crystal & space group & system & method & remark & result & expt. \\
\hline
Pd$_2$AgSn & P4/mmm & - & TM & - & heat of formation -0.43 eV per atom & - \\
Co$_6$TiSi$_4$ & P$\bar{6}$m2 & P = 4 GPa & r²SCAN & - & lattice parameter along the a axis 6.418 angstrom; c-axis lattice parameter 3.451 angstrom; ρ$_{calc}$ 6.930 g/cc; average nearest-neighbor distance 2.261 angstrom; shortest Co–neighbor distance in the first coordination shell 2.198 angstrom; distance from Co to its farthest first-shell neighbor 2.817 angstrom & - \\
MgRu$_2$P & Cmcm & - & PBEsol & - & N(E) within ~0.2 eV of E$_F$ 0.575 states/eV per atom & - \\
C$_{29}$H$_{23}$OP & Cc & P = 0.5 GPa & PET-OMAD-S+D3(BJ) (machine-learned potential) & - & V/N 9.3 A^3/atom & C29H23OP (Cc) at ambient pressure: volume 10.57 Å³/atom (273 K, diffraction) \\
Ti$_6$SiGe$_5$ & C2 & - & SevenNet-l3i5 (machine-learned potential) & - & modulus of rigidity (Hill average) 63.89 GPa; VRH Young's modulus 164.1 GPa; polycrystalline Poisson's ratio ν (Hill average) 0.284; polycrystalline P-wave velocity 6.010 km s⁻¹; polycrystalline shear wave velocity 3.298 km s⁻¹; elastic Debye temperature θ$_D$ 434.6 K & - \\
InGaS3 & Cmc21 & +0.5% uniaxial strain along [001] & PET-OMAD-S+D3(BJ) (machine-learned potential) & - & energy relative to the unstrained structure 0.186 meV per atom; uniaxial normal stress (compression negative) 0.558 GPa & - \\
C$_7$H$_{10}$O$_5$ & P2$_1$ & P = 6 GPa & r2SCAN+D3(BJ) & - & lattice parameter along the a axis 4.686 angstrom; cell length b 7.329 angstrom; c-axis lattice parameter 9.018 angstrom; ρ$_{calc}$ 1.873 g/cc; average nearest-neighbor distance 1.139 angstrom; shortest O–neighbor distance in the first coordination shell 0.990 angstrom & - \\
KAlTe$_2$ & C2/c & - & r²SCAN & - & lattice parameter along the a axis 9.086 angstrom; c-axis lattice parameter 6.744 angstrom; ρ$_{calc}$ 3.579 g/cc; average nearest-neighbor distance 2.857 angstrom; cell angle beta (conventional cell) 122.0 degrees; shortest interatomic distance involving Al 2.634 angstrom & - \\
Ca$_2$MnBr$_6$ & R$\bar{3}$ & - & rev-vdW-DF2 & - & heat of formation -1.86 eV per atom & - \\
SiHBr$_3$ & P6$_3$ & P = 2 GPa & HSE06+D3 & - & lattice parameter along the a axis 6.865 angstrom; c-axis lattice parameter 6.352 angstrom; ρ$_{calc}$ 3.443 g/cc; average nearest-neighbor distance 1.896 angstrom & - \\
HfTiMoCo & P4mm & - & PBEsol & doubtful & maximum spin magnetic moment on a single atom 0.406 μ_B & - \\
Y2Pt4ZnPb3 & P-4m2 & - & r²SCAN & - & V/N 21.7 A^3/atom & - \\
NaMnAsO$_4$ & I$\bar{4}$ & UUD spin structure & DD-RSH-CAM & - & maximum spin magnetic moment on a single atom 4.630 μ_B & - \\
PuCo$_2$Si$_2$ & Fmmm & +2.25% strain applied along the [100] axis & HSE06 & - & N(E) within ~0.4 eV of E$_F$ 0.263 states/eV per atom; maximum spin magnetic moment on a single atom 4.717 μ_B & - \\
LiLuO$_2$ & I4$_1$/amd & - & r²SCAN & - & heat of formation -3.22 eV per atom & - \\
Ta & Fm-3m & - & PBEsol & - & V/N 18.2 A^3/atom & Ta (P-421m): volume 18.41 Å³/atom (diffraction) \\